Crystal & Symmetry & System & Functional & Result & expt. \\
\hline
CdGa4As4Se & R3m, no. 160 & - & r2SCAN & unit cell dimension a 4.043 Å; c-axis lattice parameter 50.44 Å; density 5.371 g/cm3; mean nearest-neighbor separation 2.470 Å & - \\
PdPt4 & C2/m, no. 12 & +1% [010] uniaxial strain & r2SCAN & unit cell dimension a 9.218 Å; b-axis lattice constant 2.808 Å; c-axis lattice parameter 6.791 Å; density 19.29 g/cm3; mean nearest-neighbor separation 2.758 Å; shortest Pd–neighbor distance in the first coordination shell 2.765 Å & - \\
Sc3AlTe6 & R-3 & - & r2SCAN & unit cell dimension a 7.147 Å; c-axis lattice parameter 19.82 Å; density 5.269 g/cm3; mean nearest-neighbor separation 2.847 Å & - \\
Zn3S2Se & R3m, no. 160 & - & r2SCAN & unit cell dimension a 3.872 Å; c-axis lattice parameter 28.57 Å; density 4.556 g/cm3; mean nearest-neighbor separation 2.351 Å & - \\
Cu2NiSn & R3m, no. 160 & at 7.5 GPa & r2SCAN & unit cell dimension a 4.178 Å; c-axis lattice parameter 20.48 Å; density 9.798 g/cm3; mean nearest-neighbor separation 2.525 Å; shortest Sn–neighbor distance in the first coordination shell 2.514 Å; longest center-to-vertex distance in the Sn coordination polyhedron 3.015 Å & - \\
La2IrIn8 & P4/mmm, no. 123 & -1% [110] uniaxial strain & r2SCAN & unit cell dimension a 4.716 Å; c-axis lattice parameter 12.46 Å; density 8.325 g/cm3; mean nearest-neighbor separation 3.069 Å; shortest In–neighbor distance in the first coordination shell 2.778 Å; longest center-to-vertex distance in the In coordination polyhedron 3.388 Å & La2IrIn8 (P4/mmm): a = 4.703, c = 12.36 Å (powder X-ray diffraction of In-flux-grown crystals) \\
Ni2MnGa & I4/mmm, no. 139 & at 15 GPa & PBEsol & unit cell dimension a 3.642 Å; c-axis lattice parameter 6.532 Å; density 9.278 g/cm3; mean nearest-neighbor separation 2.446 Å; shortest Mn–neighbor distance in the first coordination shell 2.446 Å; longest center-to-vertex distance in the Mn coordination polyhedron 2.575 Å & Ni2MnGa (Fm-3m) at ambient pressure: density 8.13 g/cm³ (single crystal); Ni2MnGa (non-modulated tetragonal martensite, I4/mmm) at ambient pressure: a = 3.852, c = 6.58 Å \\
Au2InPd7Sn2 & Cm, no. 8 & at 20 GPa & r2SCAN & unit cell dimension a 5.740 Å; b-axis lattice constant 8.885 Å; c-axis lattice parameter 7.242 Å; density 13.67 g/cm3; mean nearest-neighbor separation 2.696 Å; shortest In–neighbor distance in the first coordination shell 2.669 Å & - \\
NbGe & Immm, no. 71 & +0.75% [100] uniaxial strain & r2SCAN & unit cell dimension a 3.454 Å; b-axis lattice constant 5.186 Å; c-axis lattice parameter 7.911 Å; density 7.759 g/cm3; mean nearest-neighbor separation 2.582 Å; shortest Ge–neighbor distance in the first coordination shell 2.479 Å & - \\
ZrTiV2Pd12 & I4/mmm, no. 139 & - & PBEsol & unit cell dimension a 5.490 Å; c-axis lattice parameter 15.52 Å; density 10.78 g/cm3; mean nearest-neighbor separation 2.724 Å & - \\
Nb2MoWSe8 & Pm, no. 6 & (001) in-plane biaxial strain of +2% & r²SCAN+D3(BJ) & unit cell dimension a 5.978 Å; b-axis lattice constant 3.451 Å; c-axis lattice parameter 12.82 Å; density 6.974 g/cm3; shortest W–neighbor distance in the first coordination shell 2.550 Å; longest center-to-vertex distance in the W coordination polyhedron 2.562 Å & - \\
Ti5Ta & P-62m, no. 189 & +2.4% [0001] uniaxial strain & r2SCAN & unit cell dimension a 5.043 Å; c-axis lattice parameter 4.812 Å; density 6.585 g/cm3; mean nearest-neighbor separation 2.899 Å; shortest Ta–neighbor distance in the first coordination shell 2.911 Å; longest center-to-vertex distance in the Ta coordination polyhedron 2.927 Å & - \\